First-principles data

Experimentally, InS (Pnnm) has a band gap of 2.07 eV (orthorhombic, 4.2 K). DFT-PBE predicts that orthorhombic InS has a calculated band gap of 0.90 eV.
MACE-MPA-0 (machine-learned potential) gives In2Ga2AlSb2As3 in Cm a formation energy per atom of -0.24 eV/atom.
DFT-r2SCAN gives BaI2 in P31m, No. 157 a unit-cell parameter a of 9.223 angstrom and a c of 5.218 angstrom.
DFT (LDA) gives a freestanding sheet of HfTaSe4 in P2/m, No. 10 (3-layer) a N(E) within ~0.2 eV of EF of 0.384 states/eV per atom.
DFT-PBEsol predicts that a Hf4CN(0 1 0) slab in Cmmm, No. 65 (7.6 Å slab) has a N(E) within ~0.2 eV of EF of 0.825 states/eV per atom.
r2SCAN+rVV10 predicts that a freestanding sheet of AlCl3 in C2/m, No. 12 (2-layer) has an ionization energy of 8.20 eV.
HSEsol gives substitutional Al on the Si site in Cs2SiSe3 in C2/m, No. 12 (16.7% Al-doped) a calculated widest DOS gap near the Fermi level EF of 2.799 eV, a calculated E_gap (HOMO-LUMO) of 0.288 eV, a cell spin magnetic moment of 1 μB and a highest spin moment of any atom of 0.151 μB.
DFT-PBEsol gives a slab model of the (100) surface of GaAl2As3 (film thickness ~8 Å, {110}-oriented with respect to the parent cubic axes) an ionization energy of 5.18 eV.
DFT-PBE predicts that a BeZnSTe(11-20) slab in R3m, No. 160 (3.9 Å slab) has a calculated band gap of 3.12 eV.
DFT (LDA) predicts that a neutral Si-on-Ge antisite in Mg2GeSiN4 in Pc (32-atom cell, from the pure elements) has a ΔEf of -2.46 eV.
DFT-r2SCAN gives Nb substituting for Hf in rock-salt HfN in Fm-3m (1 in 27) a N(E) within ~0.4 eV of EF of 0.287 states/eV per atom.
r2SCAN+D3(BJ)-ATM+SOC gives SbNbS4 in P-6m2 a N(E) within ~0.4 eV of EF of 0.511 states/eV per atom.
Measurements on NiSi (Pnma) find a volume of 12.10 Å³/atom (diffraction). DFT (LDA) gives B20 NiSi in P213, No. 198 an average volume per atom of 10.8 A^3/atom.
DFT-r2SCAN gives the (11-20) surface of CuPt-ordered InGaAs2 in R3m (6.2 Å film) an ionization energy of 5.16 eV.
PBE+D3(BJ) gives a freestanding sheet of WMoSe3Te in P2/m, No. 10 (2-layer) a calculated direct gap Eg,dir of 1.226 eV.
Measurements on GeO2 (P42/mnm) find a band gap of 4.68 eV (rutile, 10 K, optical absorption). HSE03 predicts that rutile GeO2 has a calculated band gap of 3.24 eV.